TiWCoPt (Pmmm, No. 47)
functional: DFT-PBEsol
volume: 13.8 Å³ per atom

MgTiIrRh (F$\bar{4}$3m, No. 216)
functional: DFT-PBEsol
volume: 14.3 Å³ per atom

CaY$_3$ (P4/mmm, No. 123)
functional: SCAN
volume: 35.2 Å³ per atom

InAlPAs (R3m), -0.5% biaxial strain in the (0001) plane
functional: MS2
volume: 24.0 Å³ per atom

Al$_2$Se$_5$ (I4/m, No. 87), -1% [100] uniaxial strain
functional: PET-MAD-S 1.6 (machine-learned potential)
volume: 25.0 Å³ per atom

Ag3CuAl6 (P-3m1)
functional: SevenNet-l3i5 (machine-learned potential)
volume: 16.4 Å³ per atom

Ba$_4$SrTe$_5$ (R$\bar{3}$m, No. 166), +2.4% [0001] uniaxial strain
functional: MS-PBEl
volume: 44.1 Å³ per atom

MgCu$_2$HfTe$_4$ (I$\bar{4}$2m, No. 121), (001) biaxial strain, ε = -2%
functional: DFT-r2SCAN
volume: 29.4 Å³ per atom

SrGaTaSe$_5$ (C2/c, No. 15)
functional: DFT-PBEsol
volume: 25.9 Å³ per atom

LiRhAl$_2$ (Fm$\bar{3}$m, No. 225)
functional: DFT-r2SCAN
volume: 13.5 Å³ per atom
measured: volume 13.35 Å³/atom (diffraction)

SrSbH (R3m, No. 160)
functional: WC
volume: 25.2 Å³ per atom

BeInAlTe$_4$ (I$\bar{4}$, No. 82)
functional: MACE-MPA-0 (machine-learned potential)
volume: 31.7 Å³ per atom